MACE-MPA-0 (machine-learned potential) predicts that HgAl2O4 (space group P-42m) has an E_form of -2.27 eV/atom.

DFT-r2SCAN predicts that Co6RhNi (space group Pmm2, No. 25) has a magnetization M of 1.52 μB/atom.

DFT-r2SCAN predicts that Y2Zn2Pb (space group P4/mbm) has a Hill-averaged shear modulus GH of 42.60 GPa, an isotropic Young's modulus in the Voigt–Reuss–Hill (VRH) scheme of 105.6 GPa, an elastic stiffness constant C11 of 121.0 GPa, an elastic stiffness constant C12 of 40.71 GPa, an elastic stiffness constant C13 of 42.62 GPa and an elastic stiffness constant C33 of 115.2 GPa.

DFT-HSE06 predicts that lead hafnate (space group Amm2, No. 38) (using the PbTiO3 cell parameters) has a calculated minimum direct energy gap of 3.768 eV. As measured, unstrained PbHfO3 (perovskite, Pbam) has a band gap of 3.4 eV (optical measurement).

mTASK gives orthorhombic palladium monosilicide (under uniaxial strain of +2.25% in the [010] direction) a calculated VBM–CBM gap of 0.00 eV. As measured, unstrained PdSi (B31, Pnma) has a band gap of 0 eV (a metal, no gap).

MACE-MPA-0 (machine-learned potential) predicts that NaLaTa2O6 (space group Fm-3m, No. 225) has a bulk modulus of 207 GPa.

r²SCAN+rVV10 predicts that C5H10N2NiO8 (space group P-1) has a volume per atom of 9.1 A^3/atom. Measurements on it find a volume of 9.37 Å³/atom (200 K, diffraction).

DFT-PBEsol gives PtCu2Al (space group P4/mmm, No. 123) an E_form of -0.48 eV/atom.

LAK gives Ir7Ge2Si2 (space group P3m1, No. 156) (remark: doubtful: it includes the strain energy of another functional's geometry) an E_form of -0.15 eV/atom.

DFT-r2SCAN gives Ca2MgCu2 (space group Immm, No. 71) a volume per atom of 22.9 A^3/atom.

r²SCAN+rVV10 predicts that β-lead monoxide (space group Pbcm, No. 57) (at 4 GPa) has an electron effective mass m* of 0.27 m_0.

DFT-r2SCAN gives RhCu5 (space group P4/mmm, No. 123) an E_form of 0.04 eV/atom.

WC predicts that CuMn2Se4 (space group Fd-3m, No. 227) (all spins aligned parallel) has a calculated VBM–CBM gap of 0.00 eV.

DFT-HSE06 gives Pb3CdTe4 (space group R-3m) a calculated minimum direct energy gap of 1.222 eV.

DFT-HSE06 predicts that NpCl3 (space group P63/m) (+1% uniaxial strain along [0001]) has a calculated VBM–CBM gap of 3.13 eV.

DFT-PBEsol gives CsCuO (space group I4/mmm, No. 139) a volume per atom of 23.7 A^3/atom. When CsCuO (Ama2) is measured, the volume is 25.60 Å³/atom (diffraction).

DFT-r2SCAN predicts that Nb2Mn3Rh (space group P6_3/mmc, No. 194) has a volumetric mass density of 9.303 g/cm^3, a mean nearest-neighbor separation of 2.470 Å, a cell length a of 4.746 Å, a c-axis lattice parameter of 8.301 Å and a mean bond length between the Rh site and its 12 nearest neighbours of 2.669 Å.

DFT-PBEsol predicts that Nb3SnO8 (space group P2, No. 3) has an E_form of -2.44 eV/atom.

DFT-PBEsol predicts that Cs2LiFeCl6 (space group Fm-3m, No. 225) (remark: not the ground state) has a magnetization M of 0.50 μB/atom.

DFT-HSE06 gives tin(II) sulfide (space group I4/mmm, No. 139) (remark: doubtful: it includes the strain energy of another functional's geometry) an E_form of -0.35 eV/atom. Measurements on SnS (Pnma) find a formation enthalpy of -24 kcal/mol (298 K).

DFT-HSE06 gives Mo4Mn5CrFe2 (space group C2/m, No. 12) a volume per atom of 11.9 A^3/atom.

DFT-PBEsol gives TiTa2NiAl8 (space group Fmmm, No. 69) (Fmmm ordering, 100% unlike pairs) a N(E) within ~0.4 eV of EF of 0.429 states/eV per atom and a ΔE relative to the Pmm2 configuration of 12.72 meV/atom.

DFT-HSE06 predicts that ScFeC2 (space group Amm2) has a magnetization M of 0.41 μB/atom.

DFT-PBEsol predicts that Ag7Ni2 (space group I4/mmm) (started as Immm) (remark: doubtful) has a DOS spin polarization near EF of -44.60 %.